Experimentally, unstrained NbN (P63/mmc) has a volume of 10.55 Å³/atom (diffraction).
Task: estimate the DFT-PBEsol result for δ′-NbN [P63/mmc] (+0.5% biaxial strain in the (11-20) plane).
Answer: atomic volume 11 Å3/atom